Calculated properties

Sc2C (space group P-3m1, No. 164) | optB88-vdW//rev-vdW-DF2 (remark: not checked against measurements) | formation energy -0.51 eV per atom
B20 CoSi | r2SCAN+rVV10//rev-vdW-DF2 in VASP | formation energy -0.51 eV per atom [measured: formation enthalpy -100 kJ/mol (298 K)]
Nb2N (space group P-31m) | PBEsol on rescaled r2SCAN geometries | formation energy -1.08 eV per atom [measured: formation enthalpy -255.6 kJ/mol (298.15 K, combustion bomb calorimetry)]
rutile RuO2 | rev-vdW-DF2 (remark: not checked against measurements; open d shells are described poorly without a U) | formation energy -1.17 eV per atom [measured: formation enthalpy -72.8 kcal/mol (298 K)]